Calculated properties

Compound; Symmetry; Case; Theory; Result; lab value
trigonal chromium diselenide; P-3m1; +3% uniaxial deformation along [11-20]; r2SCAN+rVV10; net magnetic moment μ 0.78 Bohr magnetons per atom; -
monoclinic GaBO2Te; Cc; -; HSE06@PBE; computed energy gap 1.62 eV; -
tetragonal GdSeS; P4/nmm; +1.12% shear, axes [100] and [001]; PBE; "average nearest-neighbor distance 2.827 angstrom; shortest S nearest-neighbour distance 2.826 angstrom; d_max from S to its first coordination shell 2.908 angstrom"; -
CuTe2Cl; -; sheet, biaxially strained in plane by +1.2%; PBEsol; EA 4.17 eV; -
trigonal CaGa2H2; P-3m1; in the BaGa2H2 lattice; PBEsol; density of electronic states g(E) within roughly 0.2 eV on either side of the Fermi level 0.058 states/eV per atom; -
monoclinic Sc4YN5; C2/m; -; PET-MAD-S 1.6 (machine-learned potential); min. optical phonon freq. at Γ (imag. as negative) 175.5 1/cm; -
silver subfluoride (Ag2F); P-3m1; -; PBEsol; ΔEf -0.80 eV atom⁻¹; formation enthalpy -211 kJ/mol (298.15 K)
YLuSi2O7; C2; -0.75% biaxial strain in the (001) plane; MACE-MPA-0+D3(BJ) (machine-learned potential); V/N 12.7 Å3/atom; -
rhombohedral chromium(III) chloride; R-3; -; rVV10; V/N 22.2 Å3/atom; CrCl3 (P3212): volume 22.60 Å³/atom (diffraction)
tetragonal Ag4FCl3; P4/mmm; -; HSE06@PBE; computed energy gap 2.05 eV; -
InGaPAs; R3m; +1% biaxial strain in the (0001) plane, other dimensions held; GLLB-SC; computed minimum vertical band gap 0.497 eV; -
cubic NbMo; Pm-3m; -; MS2; V/N 16.7 Å3/atom; -
rhombohedral Li2TaNbO6; R-3; -; mBJ; mh* (harmonic average over directions) 2.241 m0; -
K2NiF4-type strontium orthotitanate; -; under 10 GPa pressure; PBEsol; min. optical phonon freq. at Γ (imag. as negative) 133.2 1/cm; -
tetragonal Sr2TiSnO6; I4/m; -; SevenNet-0 (machine-learned potential); V/N 13.0 Å3/atom; -
AuNiSn2; R3; -; PBE; ΔEf -0.19 eV atom⁻¹; -